Simulation summary

## tetragonal NiRb2F5 [P4/mmm, tetragonal]
r²SCAN results
remark: the magnetic order is undecided
magnetic moment: 0.0 μB/atom

## triclinic AlEuCs3Te4 [P1, triclinic]
GGA-PBE results
largest atomic moment: 6.87 μB
magnetisation: 0.18 T
lead of parallel spins over the best other order: 0.0 meV per magnetic atom

## hexagonal Al3BeCu2Y3 [P-62m, hexagonal]
r²SCAN results
formation energy: -0.4 eV/atom

## elpasolite FeNaK2F6
r²SCAN results
formation energy: -3.0 eV/atom

## hexagonal SnAuLa [P-62m, hexagonal], spin-unpolarized
r²SCAN results
formation energy: -0.8 eV/atom

## orthorhombic AuNa2Sb [Cmcm, orthorhombic]
HSE results
volume: 26 Å³/atom
experiment: volume = 25.62 Å³/atom (diffraction)

## monoclinic CaH5B [C2/m, monoclinic]
GGA-PBEsol results
formation energy: -0.4 eV/atom

## AgAuS [Cmcm]
HSE results
theoretical least direct gap: 1.84 eV